Simulation summary

Compound & Space group & Case & Functional & Remark & Volume [Å³/atom] & experiment \\
\hline
Fe2RuMn3Ni2 & R3m & - & r2SCAN & doubtful & 13 & - \\
LiAgSn$_{2}$Te$_{2}$F$_{2}$ & P-4m2 & - & r2SCAN & - & 22 & - \\
Hf$_{2}$ZrGeO$_{8}$ & Cmmm & - & MACE-MPA-0 (machine-learned potential) & - & 12 & - \\
Cd$_{7}$HgSeTe$_{7}$ & R3m & - & Stillinger-Weber (force field) & - & 33 & - \\
C40 TaSi2 & P6422 & -1.5% biaxial strain in the (0001) plane & PBEsol & - & 14 & unstrained TaSi2 (P6422): volume 14.47 Å³/atom (diffraction) \\
Pt$_{4}$NiCu$_{3}$ & P4/mmm & +1.5% uniaxial deformation along [100] & PET-OMat-S (machine-learned potential) & - & 14 & - \\
Hf$_{2}$TiNi$_{4}$Ge$_{4}$ & Immm & - & SG4 & - & 14 & - \\
Rb2CuNiF6 & Fm-3m & - & PBEsol & doubtful & 13 & - \\
Ti$_{3}$MoPb$_{2}$ & Cmmm & - & SevenNet-l3i5 (machine-learned potential) & - & 19 & - \\
tetragonal TmAgTe₂ & - & - & MACE-MPA-0 (machine-learned potential) & - & 29 & - \\
AlB2-type NbB$_{2}$ & - & +1.2% (10-10) biaxial strain & HSE06 & - & 9 & - \\
InSnSe & R-3m & - & optPBE-vdW & - & 34 & - \\